First-principles data

HSE06+D3 predicts that Cl3F (Cmc21, #36) (at 4 GPa) has a calculated smallest valence-to-conduction band gap at the same k-point of 4.334 eV.
WC predicts that thallium hexafluoroarsenate (R-3, #148) (+1.5% equibiaxial strain in (11-20)) has a calculated smallest valence-to-conduction band gap at the same k-point of 4.954 eV.
HSEsol predicts that InGaSTe (P-3m1) (-1% biaxial strain in the (0001) plane) has a calculated smallest valence-to-conduction band gap at the same k-point of 0.378 eV.
DSH predicts that NaCd2AlS4 (I-42m, #121) has a calculated smallest valence-to-conduction band gap at the same k-point of 3.868 eV.
HSE06 predicts that Ga6P5Sb (P3m1, #156) has a calculated smallest valence-to-conduction band gap at the same k-point of 0.281 eV.
N12-SX predicts that K2CdZnP2 (P-6m2) has a calculated smallest valence-to-conduction band gap at the same k-point of 1.056 eV.
r2SCAN predicts that InAl5N6 (P31m, #157) has a calculated smallest valence-to-conduction band gap at the same k-point of 3.647 eV.
r2SCAN predicts that Na6Ga2As3P (Cm, #8) has a calculated smallest valence-to-conduction band gap at the same k-point of 1.419 eV.
EV93 predicts that KPt2Se3 (R-3m, #166) has a calculated smallest valence-to-conduction band gap at the same k-point of 1.121 eV.
sX-LDA gives KPdO6Br (P312) a calculated smallest valence-to-conduction band gap at the same k-point of 3.324 eV.
TASK gives FrAu2CuSe2 (C2/m, #12) a calculated smallest valence-to-conduction band gap at the same k-point of 2.435 eV.
HSEsol gives NaMgBN2 (I-4m2) a calculated smallest valence-to-conduction band gap at the same k-point of 3.983 eV.
r2SCAN0+SOC gives Sr2PbO4 (Pbam) a calculated smallest valence-to-conduction band gap at the same k-point of 3.770 eV. Experiment gives Sr2PbO4 (Pbam) an optical gap of 1.75 eV (roughly, at room temperature, by diffuse reflectance, on a powder).
HSE06 gives MgZn2Te3 (Cmc21, #36) a calculated smallest valence-to-conduction band gap at the same k-point of 2.609 eV.
HSE06 predicts that calcium peroxide (Pa-3, #205) has a calculated smallest valence-to-conduction band gap at the same k-point of 5.832 eV.
PBE0@PBE gives Li4NCl (R-3m, #166) (+0.5% equibiaxial strain in (0001)) a calculated smallest valence-to-conduction band gap at the same k-point of 3.774 eV.
r2SCAN+D3(BJ) predicts that Rb2Na2MgZn3As4 (Fmm2, #42) has a calculated smallest valence-to-conduction band gap at the same k-point of 0.806 eV.
r2SCAN predicts that InGaAs2 (Cm) (+1.5% biaxial strain in the (001) plane, other dimensions held) has a calculated smallest valence-to-conduction band gap at the same k-point of 0.167 eV. When unstrained Ga0.5In0.5As (alloy, F-43m) is measured, the band gap is 0.75 eV.
HLE17 gives Ba6GeO8 (Fm-3m, #225) a calculated smallest valence-to-conduction band gap at the same k-point of 2.200 eV.
MN15 predicts that Ti2Pt2GeSn (R3m, #160) has a calculated smallest valence-to-conduction band gap at the same k-point of 2.904 eV.
PBEsol predicts that Cd3SSe2 (P3m1) has a calculated smallest valence-to-conduction band gap at the same k-point of 0.570 eV.
revPBE0 gives SnSi5 (I-4m2, #119) a calculated smallest valence-to-conduction band gap at the same k-point of 1.609 eV.
HSE06 predicts that ordered Mg0.5Cd0.5S (R3m, #160) (+1% [0001] uniaxial strain) has a calculated smallest valence-to-conduction band gap at the same k-point of 2.930 eV.
evGW0@r2SCAN predicts that Rb2BiIO6 (Fm-3m, #225) (in the unit cell of K2BiIO6) has a calculated smallest valence-to-conduction band gap at the same k-point of 3.754 eV.